- TiGeO4 [#115], fixed HfGeO4 cell: HSEsol theoretical energy band gap 2.51 eV
- MnRhGe [#189]: PBEsol magnetic moment 1.30 Bohr magnetons per atom
- GaB2PAs2 [P3m1]: LDA average volume per atom 15.4 Å3/atom
- ordered In0.75Al0.25P [#156]: PBEsol theoretical energy band gap 1.04 eV; vs experiment: In0.75Al0.25P (alloy, P63mc): band gap = 2.05 eV (nanostructure, 300 K, cathodoluminescence)
- La2Cu2In [#127]: r2SCAN average volume per atom 24.3 Å3/atom; vs experiment: volume = 24.39 Å³/atom (diffraction)
- rhombohedral germanium telluride: r2SCAN+rVV10 average volume per atom 27.2 Å3/atom; vs experiment: GeTe (Fm-3m): volume = 26.81 Å³/atom (diffraction)
- ordered Hf0.5Zr0.5Se2 [#12], +1.5% (100) biaxial strain: PBE+D3(BJ) longest Hf bond length in the first coordination shell 2.682 Å, out-of-plane strain ε_⊥ for the (100) orientation -0.600 %
- PtPd2NiSi4 [#6], applied [001]–[010] shear of +1.12%: SevenNet-0 (machine-learned potential) energy relative to the unstrained structure 0.236 meV atom⁻¹, shear component of the stress tensor 0.465 GPa
- CdCuO2 [#123]: revPBE DOS near E_F (about ±0.2 eV) 0.593 states/eV per atom, ⟨v_F⟩ 3.435 10⁵ m/s
- rocksalt cesium chloride [#225]: PBEsol a-axis length 6.901 Å, mass per unit volume 3.403 g/cc, nearest-neighbor distance averaged over all atoms 3.450 Å, minimum first-shell distance around Cl 3.450 Å, longest Cl bond length in the first coordination shell 3.450 Å; vs experiment: a = 6.94 Å (β, NaCl type), density = 3.23 g/cm³ (halite type, high-temperature phase)
- La2Ni8ZnGa [#187]: LDA average volume per atom 13.9 Å3/atom
- KSrHfBiO6 [#216]: BLYP (remark: doubtful) orientationally averaged effective hole mass (harmonic average) 1.438 m_e
- CsCl-type rhodium aluminide: r2SCAN+rVV10 elastic stiffness coefficient c44 125.5 GPa, Poisson's ratio (Hill) 0.287, longitudinal wave velocity of the polycrystalline aggregate 6.657 km/s, shear sound speed (polycrystalline) 3.638 km/s, Debye characteristic temperature from elastic data 512.2 K
- SrCdAlSi2 [#156]: PW91 theoretical energy band gap 0.00 eV
- wurtzite zinc sulphide [#186]: r2SCAN average volume per atom 19.4 Å3/atom; vs experiment: volume = 19.81 Å³/atom (diffraction)
- potassium niobate [#221]: PBEsol ΔE_f -2.64 eV per atom; vs experiment: KNbO3 (orthorhombic perovskite, Amm2): formation enthalpy = -1336 kJ/mol (powder, 298 K, oxide melt solution calorimetry with thermochemical cycle)
- Nb3MoCN3 [#25]: rSCAN theoretical energy band gap 0.00 eV
- bismuth oxysulfide [#139]: PBE+D3(BJ) theoretical energy band gap 0.84 eV
- Ti3Ta3Al2C4 [#156], -1% (10-10) biaxial strain: MACE-MPA-0 (machine-learned potential) average volume per atom 12.6 Å3/atom
- Pd3AuInSn [#156]: PBE a-axis length 4.619 Å, lattice constant c 5.719 Å, mass per unit volume 11.78 g/cc, nearest-neighbor distance averaged over all atoms 2.751 Å
- W2MoO9 [P-3m1], +0.8% uniaxial strain along [0001]: PBEsol energy relative to the unstrained structure 0.441 meV atom⁻¹, uniaxial stress (+ tensile, − compressive) 1.488 GPa
- TiNbN2 [#123], +0.5% [110] uniaxial strain: PET-MAD-S 1.6 (machine-learned potential) energy relative to the unstrained structure 0.383 meV atom⁻¹, uniaxial stress (+ tensile, − compressive) 2.434 GPa
- fcc titanium: PBEsol DOS near E_F (about ±0.2 eV) 1.638 states/eV per atom, ⟨v_F⟩ 3.576 10⁵ m/s
- Ce2Pt2CdPb [Cm], +1.5% biaxial strain in the (001) plane: PBE longest Ce bond length in the first coordination shell 3.013 Å, out-of-plane strain ε_⊥ for the (001) orientation -1.060 %